Simulation summary

formula, symmetry, system, experiment, method, E_f [eV atom⁻¹]
SnSb2Te4, R-3m, -, "formation enthalpy = -143.6 kJ/mol (powder, 298 K, EMF of concentration cells)", r2SCAN+rVV10, -0.2
barium indium uranium sulfide Ba2InUS6, P21/c, -, -, DFT-r2SCAN, -1.8
LiIn3GaP3TeS, C2, -, -, r2SCAN+rVV10, -0.6
WRe3Ir, Amm2, no spin, -, DFT-r2SCAN, -0.1
lanthanum aluminum oxide La3Al4O7, C2/m, -, -, DFT-r2SCAN, -2.9
LaCuO3, R-3c, -, -, DFT-r2SCAN, -2.2
(NO2)W2F13, P-1, -, -, r2SCAN+rVV10, -2.3
Y2GaAl5, Amm2, -, -, DFT-r2SCAN, -0.5